First-principles data

r2SCAN run on Ag3Sn2Si3P6 (110) (I-43m) finished: surface energy = 0.99 J/m2
r2SCAN run on V2MoN3 (21-30) (P-62m) finished: surface energy = 2.96 J/m2
Boltzmann equation in PET-MAD, on a structure that the potential relaxed and DFT didn't run on LaBi3Ge3Se9S3 (Cc), temperature: 300 finished: mean lattice thermal conductivity at 300 K by the Boltzmann equation in a learned potential = 0.34 W/(m K), lattice thermal conductivity in its best direction at 300 K by the Boltzmann equation in a learned potential = 0.37 W/(m K), lattice thermal conductivity in its worst direction at 300 K by the Boltzmann equation in a learned potential = 0.29 W/(m K), ratio of the best direction's lattice thermal conductivity to the worst's at 300 K by the Boltzmann equation in a learned potential = 1.25, mean lattice thermal conductivity with one isotope of each element at 300 K by the Boltzmann equation in a learned potential = 0.34 W/(m K), mean width of the phonons, as a share of their frequency, at 300 K by the Boltzmann equation in a learned potential = 3.55 %
HSE06 run on RbSnCl3 (Pnma) finished: calculated band gap = 3.97 eV
r2SCANh, of the electrons alone, at long wavelengths run on BaSrZr2SeS5 (Pmc2_1) finished: birefringence = 0.081, refractive index = 2.774
r2SCAN+rVV10 run on Sr3NiO4 (Pnma) finished: density = 5.42 g/cm³, energy above competing phases = 111 meV/atom, cohesive energy = 5.26 eV/atom
r2SCAN+rVV10 run on Zn2InNS2 (Cmc2_1) finished: bulk modulus = 96 GPa
phonons at Γ and the response to a field (r2SCAN+rVV10) run on Na2SrCaHg2Bi2 (I-42d), temperature: 300, bands: hse06, carriers: holes, doping: 19 finished: static permittivity, as AMSET was given it = 36.8, polar phonon's effective energy = 12 meV
r2SCAN run on Dy6MoO12 (P2_1/c) (remark: 4f moments left out) finished: net magnetic moment = 0.00 μB/atom
r2SCAN+rVV10 run on Tl2InGaTe4 (P42/mcm) finished: calculated band gap = 0.66 eV; vs experiment: Tl2InGaTe4 (alloy, I4/mcm): band gap 0.88 eV (photocurrent spectrum)
r2SCAN run on MnBe3 (P63/mmc) finished: net magnetic moment = 0.62 μB/atom
r2SCAN run on YSnGeSi6O (01-15) (R-3m) finished: surface energy = 1.22 J/m2